Computed values

Zr₆ON₂ (No. 58) was studied in anisotropic Eliashberg theory in PBEsol, where its superconducting temperature by anisotropic Eliashberg theory equals 3.2 K.
Within anisotropic Eliashberg theory in PBEsol, LiCu₂Si (No. 225) is found to have a superconducting temperature by anisotropic Eliashberg theory of 0.0 K.
Ti₂Nb₃B₂ (No. 59) was studied in anisotropic Eliashberg theory in PBEsol, where its superconducting temperature by anisotropic Eliashberg theory equals 7.1 K.
PdAu₃Be₄ (No. 146) was studied in anisotropic Eliashberg theory in PBEsol, where its superconducting temperature by anisotropic Eliashberg theory equals 1.6 K.
Measurements on YPd2Sn (Fm-3m) find a superconducting temperature of 4.9 K. Heusler YPd₂Sn was studied in anisotropic Eliashberg theory in PBEsol, where its superconducting temperature by anisotropic Eliashberg theory equals 5.2 K.
Within anisotropic Eliashberg theory in PBEsol, TbYSe2 (R-3m) is found to have a superconducting temperature by anisotropic Eliashberg theory of 3.7 K.
PaSn₄ (No. 87) was studied in anisotropic Eliashberg theory in PBEsol, where its superconducting temperature by anisotropic Eliashberg theory equals 0.0 K.
Within anisotropic Eliashberg theory in PBEsol, MoTc4Si3 (I4/mcm) is found to have a superconducting temperature by anisotropic Eliashberg theory of 13.1 K.
Within anisotropic Eliashberg theory in PBEsol, PdBi₃ (No. 62) is found to have a superconducting temperature by anisotropic Eliashberg theory of 3.3 K.
TiNb2C3 (C2/m) was studied in anisotropic Eliashberg theory in PBEsol, where its superconducting temperature by anisotropic Eliashberg theory equals 5.2 K.
ThRuAsO (No. 129) was studied in anisotropic Eliashberg theory in PBEsol, where its superconducting temperature by anisotropic Eliashberg theory equals 8.6 K.
Within anisotropic Eliashberg theory in PBEsol, Be₄BC (No. 123) is found to have a superconducting temperature by anisotropic Eliashberg theory of 0.7 K.
Within anisotropic Eliashberg theory in PBEsol, Zr₇N₆H₂ (No. 166) is found to have a superconducting temperature by anisotropic Eliashberg theory of 3.5 K.
Within anisotropic Eliashberg theory in PBEsol, Sn₃As₂Te (No. 164) is found to have a superconducting temperature by anisotropic Eliashberg theory of 3.8 K.
Within anisotropic Eliashberg theory in PBEsol, ZrTi₃N₃ (No. 8) is found to have a superconducting temperature by anisotropic Eliashberg theory of 0.6 K.